compound  symmetry  case  functional  remark  result  experiment
ClK  -  -  optB86b-vdW  -  volume 30.5 Å³ per atom  volume = 31.15 Å³/atom (diffraction)
chalcostibite CuSbS2  Pnma  on the r2SCAN+rVV10 structure  r²SCAN+rVV10 with independent particles and HSE06's gap, where absorption reaches 1 per μm  by direct transitions alone, 0.11 eV above the indirect gap  theoretical optical gap 1.73 eV  band gap = 1.5 eV (direct, p-type)
rutile F2Fe  -  -  PBE0  -  elastic constant C33 170 GPa; elastic constant C44 35.0 GPa; elastic constant C66 79.0 GPa  C33 = 173.2 GPa (298 K)
tetragonal NdO4V  -  -  HSE06+D3  -  energy of formation -3.09 eV per atom  -